[TASK] Ba5Mo2N7 (barium molybdenum nitride) (P-1, #2): calculated energy difference ΔEg between the smallest direct and fundamental band gaps in TASK = 0.00 eV
[r2SCAN] CaY2BeO5 (calcium yttrium beryllium oxide) (Pna2_1, #33): bulk modulus = 162 GPa
[Boltzmann equation in r²SCAN, with Pt's mass set to 58.7] YPtSb (F-43m), temperature: 300, mass of: Pt, mass: 58.7: κl,avg (300 K, BTE, r2SCAN, mass of one element modified) = 8.13 W m-1 K-1, lattice thermal conductivity along the most conductive direction at 300 K (BTE, r2SCAN, atomic mass of one element changed) = 8.13 W m-1 K-1, lattice thermal conductivity along the least conductive direction at 300 K (BTE, r2SCAN, one element's atomic mass modified) = 8.13 W m-1 K-1, lattice thermal conductivity anisotropy κ_max/κ_min at 300 K with one element's mass changed (BTE, r2SCAN) = 1.00, isotopically pure average lattice thermal conductivity at 300 K (r2SCAN, BTE, one element's mass changed) = 8.16 W m-1 K-1, mean relative phonon linewidth at 300 K (BTE, r2SCAN, one element's mass changed) = 1.14 %
[PBEsol] ZrTa2C3 (zirconium tantalum carbide) (P-3m1, #164), (10-12) surface plane: surface energy per unit area = 1.9 J m-2
[r2SCAN] intermetallic YNi4Cu8 (I4/mmm, #139), (100) surface plane, spin-paired calculation: surface energy per unit area = 1.8 J m-2
[r2SCAN] intermetallic Tm4NiIn (F-43m, #216), (110) surface plane, spin-paired calculation: surface energy per unit area = 1.3 J m-2
[r²SCAN+rVV10] Ge2Te3 (P-31m, #162), (10-12) surface plane: WF = 4.8 eV
[r²SCAN+rVV10] CaGa2 (P63/mmc): volume = 21 Å³ per atom
[r2SCAN] intermetallic TiZnGa2 (P4/mmm, #123): formation energy = -0.4 eV per atom
[r2SCAN] Ag2CdSiSe3S (Pmn2_1, #31): net magnetic moment μ = 0.0 μB/atom
[r²SCAN+rVV10] intermetallic TaRu2 (Pnma, #62), (103) surface plane: surface energy per unit area = 3.4 J m-2
[r2SCAN] intermetallic V13Re2 (P-1, #2): G-modulus = 55 GPa, Young's modulus = 150 GPa
[r²SCAN+U] Mn2FeCr3O8 (manganese iron chromium oxide) (R-3m, #166): volume = 11 Å³ per atom
[r2SCAN] La2Hg3 (Cmcm): net magnetic moment μ = 0.1 μB/atom
[r2SCAN] Mg3In2S6 (magnesium indium sulfide) (R3, #146): lattice thermal conductivity along the a axis at 300 K from the Boltzmann transport equation with r2SCAN = 4.17 W m-1 K-1, κL along b at 300 K (r2SCAN, phonon BTE) = 4.17 W m-1 K-1, c-axis lattice thermal conductivity at 300 K from the Boltzmann transport equation with r2SCAN = 4.83 W m-1 K-1, phonon mean free path at 50% cumulative lattice thermal conductivity at 300 K (BTE, r2SCAN) = 76.1 nm, lattice contribution to the thermal conductivity at 300 K (directional average, single isotope per element, r2SCAN + BTE) = 4.42 W m-1 K-1, τ_4ph⁻¹/τ_tot⁻¹ for heat-carrying modes (r2SCAN-BTE, T = 300 K) = 8.3 %
[r²SCAN+rVV10] FeSbS (P21/c): density ρ = 7.13 g/cm³, decomposition energy (negative if stable) = 59 meV per atom, atomization energy per atom = 3.89 eV per atom [experiment: density 6.987 g/cm³ (gudmundite, X-ray)]
[r2SCAN] thiospinel CuIr2S4 (Fd-3m, #227): net transport spin polarization along the majority-spin direction = 0.00 %, lowest intraband plasma frequency over all polarization directions = 2.28 eV, ħω_p (largest principal component) = 2.28 eV, resistivity scaling figure of merit ρ0 × λ = 24.7 10⁻¹⁶ Ω m², ρλ along the best axis = 24.7 10⁻¹⁶ Ω m², ρλ along the worst axis = 24.7 10⁻¹⁶ Ω m²
[PBEsol] intermetallic Co4ZnGa11 (P2/m, #10): G-modulus = 68 GPa, Young's modulus = 172 GPa
[r2SCAN] CuBe2GaS4 (copper beryllium gallium sulfide) (I-42m, #121): density ρ = 3.53 g/cm³, decomposition energy (negative if stable) = 27 meV per atom, atomization energy per atom = 4.21 eV per atom
[r2SCAN] BaSn2P2 (R-3m): net magnetic moment μ = 0.0 μB/atom
[r2SCAN] Mn4Nb2O9 (P-3c1): bulk modulus = 155 GPa [experiment: bulk modulus 145.9 GPa (powder, high-pressure synchrotron XRD)]
[G0W0@r²SCAN (with r²SCAN's spin-orbit coupling added)] Lu3AlO6 (lutetium aluminum oxide) (R-3, #148): calculated G0W0+SOC direct band gap = 6.79 eV, calculated direct QP gap minus fundamental QP gap (G_0W_0, SOC included) = 0.11 eV
[r2SCAN] SrHfP2 (I-42d): formation energy = -1.1 eV per atom
[r2SCAN] Zr3Nb2Ge3 (zirconium niobium germanide) (P6_3/mcm, #193), (10-12) surface plane: surface energy per unit area = 2.1 J m-2
[r2SCAN] intermetallic Ca4GaSn3 (Pmm2, #25): density ρ = 4.14 g/cm³, decomposition energy (negative if stable) = 7 meV per atom, atomization energy per atom = 3.34 eV per atom, electronic DOS g(EF) = 0.24 per eV per atom
[r²SCAN with the gap of HSE06, with independent particles] CuPdF4 (copper palladium fluoride) (P2_1/c, #14): Im(ñ) of the film at 193 nm = 0.18, film refractive index at 193 nm = 1.50
[r²SCAN+rVV10] Ag3AsS4 (Pmn2_1, #31), (010) surface plane: ionization energy = 5.7 eV
[r2SCAN] Cu6Ag (Immm), (015) surface: WF = 4.6 eV
[HSE06] Sc3InN2 (scandium indium nitride) (P6_3/mmc, #194): calculated E_gap = 0.0 eV
[r²SCAN+rVV10] Li2BeI4 (lithium beryllium iodide) (I-42m, #121), (001) surface plane: surface energy per unit area = 0.2 J m-2
[r2SCAN] Ba2OTe (P4/nmm): volume = 32 Å³ per atom [experiment: volume 31.49 Å³/atom (200 K, diffraction)]
[r2SCAN] V5Ge3 (P63/mcm), (10-12) surface: surface energy per unit area = 1.7 J m-2